Computed values

crystal	space group	method	volume [Å³ per atom]	expt.
ZnHgTe2	P-4m2, no. 115	PBE+D4	31.5	-
TiIrO4	Cmmm, no. 65	LDA	10.3	-
In2GaPAs2	Imm2, no. 44	MACE-MPA-0 (machine-learned potential)	26.6	-
Ni3Al2Sb2	Cm, no. 8	PET-OMat-S (machine-learned potential)	16.1	-
L12 Ni3Al	-	PBEsol	10.9	-
SnSi5C6	Cm, no. 8	PBEsol	11.2	-
Cd2SSe	R3m, no. 160	PBEsol	26.5	-
PtNiSi2	Pmn2_1, no. 31	PET-OMat-S (machine-learned potential)	13.8	-
Ba4HfZrPb2O12	I4/mmm	r2SCAN	15.2	-
Al4AsP3	P-43m, no. 215	PBEsol	21.0	-
SnSb	I-4m2, no. 119	optB88-vdW	30.3	SnSb (Fm-3m): volume 28.79 Å³/atom (diffraction)
SiGe	Pmma, no. 51	LDA	20.6	-
IrCoNiSi6	I4mm, no. 107	SevenNet-l3i5 (machine-learned potential)	13.8	-
PbAl2O4	Ama2	SevenNet-l3i5 (machine-learned potential)	14.7	volume 14.14 Å³/atom (diffraction)
tetragonal WO3	P4/ncc	r2SCAN+rVV10	13.3	volume 13.74 Å³/atom (diffraction)
Hg5ZnSe3Te3	Cm, no. 8	r2SCAN	31.4	-
Ga4Sb3P	P-43m	PBEsol	26.2	-
SrCaBr4	R-3m	LDA	29.6	-
SnSi	Pmma, no. 51	PET-OMAD-S (machine-learned potential)	26.6	-
Ga2AlAsSb2	I-4m2, no. 119	SevenNet-0 (machine-learned potential)	22.5	-
In12P6BiSb4As	Cm, no. 8	MACE-MPA-0 (machine-learned potential)	30.9	-
AuYS2	P3m1	r2SCAN	24.4	-
MgZnO2	P4/mmm	PET-OMAD-S (machine-learned potential)	9.5	-
Ag2GeS3	Cmc2_1, no. 36	r2SCAN	22.3	volume 22.06 Å³/atom (diffraction)